First-principles data

formula	symmetry	case	theory	remark	result	experiment
Sc2In2BN5	R3m	under 20 GPa pressure	PBEsol	-	unit-cell parameter a 3.048 Å; unit-cell edge length c 36.50 Å; mass density 6.790 g/cc; average nearest-neighbor distance ⟨dNN⟩ 2.107 Å; ⟨dNN⟩ (B site, 6-fold coordination) 1.971 Å	-
Hf4AlC2As	P-6m2	-	r2SCAN	-	heat of formation -1.0 eV/atom	-
hcp Cu	P63/mmc	+4.5% biaxial strain in the (0001) plane, other dimensions held	GFN1-xTB (tight binding)	-	energy difference ΔE with respect to the unstrained lattice 25.43 meV per atom; average in-plane stress (σxx + σyy)/2 (tensile > 0) 5.545 GPa	-
CoPt3	I4/mmm	-	LDA	-	magnetization M 0.6 Bohr magnetons per atom	Co0.25Pt0.75 (Pm-3m): saturation moment per atom = 0.61 μB
Mg3TeSe2	Immm	-	SevenNet-l3i5 (machine-learned potential)	-	volume 23 A^3/atom	-
Mn2Ir2Co2GaSi	P-4m2	-	PBEsol	-	volume 12 A^3/atom	-
tribromofluoromethane	Pnma	under 1.5 GPa pressure	PET-OMAD-S+D3(BJ) (machine-learned potential)	without LO-TO splitting	highest optical phonon frequency at Γ 1043 1/cm	-
Ga4BP5	I-4m2	-	PBEsol	-	hole eff. mass (directional harmonic avg.) 0.228 m_e; isotropic shear modulus μ (Hill approximation) 60.78 GPa; Hill Young's modulus EH 150.5 GPa; second-order elastic constant C11 182.6 GPa; second-order elastic constant C12 35.32 GPa	-
SrMg2Te3	P-3m1	-	optB88-vdW	-	volume 30 A^3/atom	-
C8H4As2	P21/c	-	LDA	doubtful: it includes the strain energy of another functional's geometry	heat of formation 0.5 eV/atom	-
W3VS7Te	P3m1	antiferromagnetic order between adjacent (0001) planes	r2SCAN+D3(BJ)	doubtful: it includes the strain energy of another functional's geometry	relative energy vs. FM start -0.49 meV per V atom	-
GaSn	P-6m2	-	HSE06	-	density of electronic states g(E) within roughly 0.2 eV on either side of the Fermi level 0.416 states/eV per atom	-
Pt2RhCoAl4	Cmmm	-	SevenNet-l3i5 (machine-learned potential)	-	K0 177 GPa	-
La6Al2NO	Fm-3m	-3% (110) biaxial strain	r2SCAN	-	mass density 6.107 g/cc; average nearest-neighbor distance ⟨dNN⟩ 2.675 Å; shortest O nearest-neighbour distance 2.467 Å; longest O–X distance (X = first-shell neighbor) 2.542 Å; strain component in the direction normal to (110) 2.142 %	-
B27-titanium monoboride	-	biaxially strained by +2.4% in the (010) plane, cell otherwise fixed	HSE06	-	theoretical bandgap energy 0.0 eV	unstrained TiB (Pnma): band gap = 0 eV (a metal, no gap)
Gd2Sc2O	P4/mmm	under 8 GPa pressure	PBEsol	-	density of electronic states g(E) within roughly 0.2 eV on either side of the Fermi level 0.884 states/eV per atom; spin polarisation near the Fermi level -12.03 %; maximum atom-resolved spin moment 6.827 Bohr magnetons	-
orthorhombic lutetium nickelate	-	[010]–[100] shear strain: +2.25%	r2SCAN	-	density of electronic states g(E) within roughly 0.4 eV on either side of the Fermi level 0.136 states/eV per atom; spin polarisation near the Fermi level 98.85 %; maximum atom-resolved spin moment 0.966 Bohr magnetons; energy difference ΔE with respect to the unstrained lattice 1.809 meV per atom; shear stress 2.534 GPa	LuNiO3 (Pnma): ordered moment = 1.4 μB (for Ni, the larger of two Ni sites' moments, at 2 K, by neutron diffraction, on a powder)
InGaWO6	P-31c	uniaxial [0001] strain of -1.5%	HSE06	-	average strain perpendicular to the loading direction 0.365 %	-
TbPtP	F-43m	-	PBEsol+U+SOC	-	theoretical bandgap energy 0.0 eV	-
germanium(IV) bromide	I-42m	under 3 GPa pressure	HSE06+D3	doubtful	hole eff. mass (directional harmonic avg.) 0.854 m_e	-
YScSe	P4/nmm	+1.6% (001) biaxial strain	r2SCAN	-	volume 22 A^3/atom	-
Fe7Co3PdNi3	P4mm	-	PBEsol	-	unit-cell parameter a 2.582 Å; unit-cell edge length c 23.58 Å; mass density 8.981 g/cc; average nearest-neighbor distance ⟨dNN⟩ 2.459 Å; shortest Pd nearest-neighbour distance 2.582 Å; longest Pd–X distance (X = first-shell neighbor) 2.653 Å	-
TiTa2GeC4	R3m	-	r2SCAN	-	density of electronic states g(E) within roughly 0.2 eV on either side of the Fermi level 0.158 states/eV per atom	-
InGaAl4N2P4	Cm	-	r2SCAN	-	theoretical bandgap energy 1.1 eV	-
UBiTe	P4/nmm	+1% biaxial strain in the (001) plane	r2SCAN	-	magnetization M 0.9 Bohr magnetons per atom	unstrained UBiTe (P4/nmm): saturation moment per atom = 0.7333 μB (single crystal, along c, 2 K, VSM magnetisation against field)
KGaGeO4	C2	-	PBEsol	-	heat of formation -1.9 eV/atom	-
Sc2Rh4GaAl	P4/mmm	-	r2SCAN	-	density of electronic states g(E) within roughly 0.2 eV on either side of the Fermi level 0.120 states/eV per atom; isotropic shear modulus μ (Hill approximation) 93.48 GPa; Hill Young's modulus EH 239.1 GPa; second-order elastic constant C11 302.9 GPa; second-order elastic constant C12 122.4 GPa; second-order elastic constant C13 115.6 GPa	-
WTi2IrO8	Cmm2	uniaxial [001] strain of -1.5%	PET-OMAD-S (machine-learned potential)	-	volume 11 A^3/atom	-
Ir2VAl	Fm-3m	with the lattice vectors of Mn2VAl	PBEsol	-	average nearest-neighbor distance ⟨dNN⟩ 2.485 Å; ⟨dNN⟩ (Ir site, 8-fold coordination) 2.485 Å	-
Sb2AsS2	C2/m	+3% (100) biaxial strain	HSE06+D3	-	volume 25 A^3/atom	unstrained Sb2AsS2 (C2/m): volume = 24.04 Å³/atom (diffraction)
graţianite (MnBi2S4)	-	ferromagnetic order	PBEsol	doubtful: the gap is so narrow that the bands may be inverted	hole eff. mass (directional harmonic avg.) 0.406 m_e	-
TaCr7	I4/mmm	at 6 GPa	r2SCAN+SOC	-	density of electronic states g(E) within roughly 0.2 eV on either side of the Fermi level 0.556 states/eV per atom	-